| crystal | symmetry | case | theory | remark | computed lowest direct bandgap [eV] | observed |
|---|---|---|---|---|---|---|
| BeCdSn2P4(100) surface | I-4 | 11.3 Å slab | PBE+D3 | - | 0.917 | - |
| Ga2Al3PAs4 | I-4m2 | - | PBEsol | - | 1.121 | - |
| Al3P2As | P3m1 | (11-20) surface, 5.9 Å film | PBE+D3 | - | 0.387 | - |
| ordered Sc0.5Al0.5N | R3m | - | HSEsol | - | 4.399 | - |
| Ge2N2O(110) surface | Cmc21 | 4.9 Å slab | HSE06@PBE | - | 3.481 | - |
| InGa2Al3N6(010) surface | Cm | 4.8 Å slab | PBEsol | - | 1.469 | - |
| γ-P3N5(100) surface | - | 5.2 Å slab | WC | - | 1.457 | - |
| ordered Ga0.2Al0.8P(100) surface | I-4 | 13.0 Å slab | HSE06@PBE | - | 1.692 | - |
| ordered KCl0.5Br0.5(110) surface | P4/mmm | 6.6 Å slab | HSE06@PBE | - | 5.740 | - |
| GeP | C2/m | two-dimensional crystal, 1-layer | HSE06 | doubtful: the result may owe much to the strain of another method's geometry | 2.275 | bulk GeP (C2/m): band gap 0.9 eV |
| ordered AlP0.6As0.4(11-20) surface | R3m | 5.9 Å slab | HSE06 | - | 1.037 | - |
| SrCaPCl(110) surface | P4/mmm | 15.2 Å slab | revPBE+D3(BJ) | - | 0.959 | - |
| ordered Mg0.5Zn0.5Br2 | P2/m | two-dimensional crystal, 1-layer | PBE+D3(BJ) | - | 3.630 | - |
| SnGeBi4Te8 | C2/m | - | rev-vdW-DF2 | - | 0.398 | - |
| 6H-CdI2 | P3m1 | - | PBEsol+D3 | - | 2.389 | CdI2 (P63mc): smallest direct gap 3.8 eV (at an unstated temperature, by optical reflectivity, on a single crystal) |
| Li3AlGa2S6 | C2 | two-dimensional crystal, 3L | r2SCAN+D3(BJ)-ATM | - | 2.788 | - |
| WMoSe3Te | Pmc21 | two-dimensional crystal, 1-layer | HSE06@PBE | - | 1.964 | - |
| BaAg2SnS4 | I222 | (001) surface, 4.2 Å film | PBE | - | 1.916 | - |
| Hg2Mg3S4Se(11-20) surface | R3m | 6.2 Å slab | HSE06 | - | 2.621 | - |
| ordered GaTe0.5Se0.5 | R3m | - | HSE06@PBE | - | 0.732 | GaTe0.5Se0.5 (alloy, monoclinic, C2/m): band gap 1.8 eV (nanostructure, photoluminescence) |
| MgZnO2 | P3m1 | (11-20) surface, 6.5 Å film | HSE06@PBE | - | 3.996 | MgZnO2 (alloy, P63mc): band gap 4.5 eV (film) |
| ordered Ga0.5Al0.5N | P3m1 | - | LDA | - | 2.579 | - |
| ordered Hf0.5Ti0.5O2(100) surface | C2/m | 5.0 Å slab | PBEsol | - | 2.945 | - |
| LiSbO2 | P4mm | two-dimensional crystal, 1-layer | HSE06@PBE | - | 3.953 | - |
| AgCuGeSe3(010) surface | Cm | 8.2 Å slab | PBE+D3 | - | 0.565 | - |
| B2NP(11-20) surface | R3m | 8.7 Å slab | PBEsol | doubtful: the gap is so narrow that the bands may be crossed or inverted | 0.844 | - |
| Sn2Ge4Se3Te3(010) surface | Cm | 6.3 Å slab | HSE06@PBE | - | 1.175 | - |
| ordered ZnS0.5Se0.5(11-20) surface | R3m | 7.8 Å slab | HSE06@PBE | - | 3.257 | - |
| GaTe | R3m | two-dimensional crystal, 2L | SCAN | - | 1.545 | GaTe (P63/mmc): smallest direct gap 1.45 eV (film, optical transmission) |
| rock-salt AgBr | Fm-3m | - | PBE | - | 2.424 | AgBr (phase not stated): smallest direct gap 4.44 eV (4.2 K, exciton peak plus binding energy, optical absorption) |
| Lu2O3 | - | slab cut parallel to the (0001) plane, approximately 12 Å thick, with S on the outermost O sites | PBE | doubtful | 2.506 | - |
| WSSe | R3m | sheet, 2 layers | rSCAN | - | 1.183 | WSSe (alloy, P63/mmc): optical gap 1.77 eV (1 layer, micro-photoluminescence peak) |